Simulation summary

GFN1-xTB (tight binding) predicts that AlB5N6 [P-62m, no. 189] (+1.5% biaxial strain in the (0001) plane) has an energy difference ΔE with respect to the unstrained lattice of 12.13 meV/atom and a mean in-plane stress (negative in compression) of 12.09 GPa. PBEsol predicts that Cs2ReCl6 (cesium hexachlororhenate) [Fm-3m, no. 225] has a hole effective mass (harmonic mean over directions) of 2.489 m_0 and a max. atomic spin moment m_s of 2.286 μB. PBE+D3(BJ) predicts that MoWS4 [P-6m2] (+1% biaxial strain in the (0001) plane) has a strain along the (0001) plane normal of -0.320 %. PBEsol gives sodium arsenide (NaAs) [P4/mmm, no. 123] a volume of 19.6 Å³ per atom. PET-OMat-S (machine-learned potential) predicts that BaSi2 (barium disilicide) [P6/mmm, no. 191] has a volume of 25.4 Å³ per atom. Measurements on it find a volume of 26.87 Å³/atom (diffraction). GW (G0W0@PBE) gives Al3P2Sb [Imm2, no. 44] a calculated direct gap E_g,dir of 1.459 eV. PET-OMAD-S (machine-learned potential) gives Cd2ZnS2Se [P3m1, no. 156] an isotropic shear modulus μ (Hill approximation) of 20.32 GPa, an E_Hill of 54.78 GPa, a C11 of 88.46 GPa, a C12 of 43.67 GPa, a C13 of 42.03 GPa and a C33 of 109.1 GPa. MACE-MPA-0 (machine-learned potential) predicts that CsRb3Se6 [Cm] (-3% biaxial strain in the (001) plane) (remark: doubtful: it relaxed to a cell whose proportions differ from the given one's by over 8%) has a volume of 36.7 Å³ per atom. PBE gives SnGe4C [P3m1] a C33 of 135.0 GPa, a C44 of 32.72 GPa, an isotropic Poisson ratio (VRH) of 0.260, an empirically estimated Vickers hardness of 4.893 GPa, a longitudinal wave velocity of the polycrystalline aggregate of 4.397 km s⁻¹ and a transverse acoustic velocity v_T in polycrystalline form of 2.505 km s⁻¹. PBEsol predicts that Bi2WO6 (bismuth tungstate) [Cmce, no. 64] (-1% uniaxial strain along [001]) has an energy difference ΔE with respect to the unstrained lattice of 0.882 meV/atom and a stress along the uniaxial loading direction (positive for tension) of -2.023 GPa. PET-OMAD-S+D3(BJ) (machine-learned potential) predicts that barium titanium tin oxide (Ba2TiSnO6) [P4/mmm, no. 123] (+1% uniaxial strain along [100]) has a volume of 13.1 Å³ per atom. rigid-ion Morse (force field) gives rutile-type ZrO2 [P42/mnm] a volume of 12.8 Å³ per atom. Experiment gives ZrO2 (P21/c) a volume of 11.73 Å³/atom (298 K, diffraction).